According to r2SCAN, Al substituting for Ga in hexagonal YGa₂ (P6/mmm, #191) (1 out of 16) (remark: doubtful: it includes the strain energy of another functional's geometry) has a substitution energy E_sub of 0.41 eV.
According to r2SCAN+D3(BJ)-ATM, monoclinic LaTaO₄ (P2/c, #13) has a calculated E_gap of 4.45 eV.
According to LDA (VWN), monoclinic SnSSe (C2/m, #12) has a calculated E_gap of 0.58 eV. In the lab, SnSSe (alloy, P-3m1) shows a band gap of 1.59 eV (nanostructure, diffuse reflectance).
According to PBEsol, a neutral F vacancy (site 6 of 8) in Li4Co3OF8 (Cm) (48-atom cell) has an average outward displacement of the defect's nearest neighbors of -0.015 angstrom and a greatest distance moved by any host atom of 0.215 angstrom.
At the SCAN level, a (110) slab of alpha-Ca (17.4 Å thick) shows an electronic DOS in a window of about ±0.2 eV centered on the Fermi energy of 1.201 states/eV per atom.
At the PET-OMat-S (machine-learned potential) level, trigonal ordered In₀.₅Al₀.₅N (P3m1, #156) shows an average volume per atom of 13.2 Å³ per atom.
At the r2SCAN+rVV10 level, an atomically thin sheet of rhombohedral PbSb₂Te₄ (R3̄m, #166) (2 monolayers) shows a cleavage energy of 0.31 J/m^2.
At the PET-MAD-S 1.6 (machine-learned potential) level, Ga6P2As3Sb (Cm) shows an enthalpy of formation of -0.41 eV per atom.
At the MACE-MPA-0 (machine-learned potential) level, a (101̄0) slab of NiAs-type CrTe (3.6 Å thick) shows a γ_surf of 0.39 J/m^2.
According to HSE06@PBE, a neutral vacancy on the Hg sublattice in monoclinic Hg₂SO₄ (P2/c, #13) (28-atom host supercell) has a calculated max. energy gap near EF of 2.986 eV and a calculated HOMO-LUMO energy gap ΔEHL of 2.986 eV.
According to LDA, trigonal ZrCrCN (P3m1, #156) has a magnetization M of 0.00 μB/atom.
According to PBEsol, trigonal Ga₃PAsSb (P3m1, #156) has a lattice parameter a of 4.057 angstrom, a lattice constant c of 9.967 angstrom, a density of 5.106 g/cm^3, an avg. NN distance rNN of 2.438 angstrom and a minimum distance between any two atoms of 2.346 angstrom.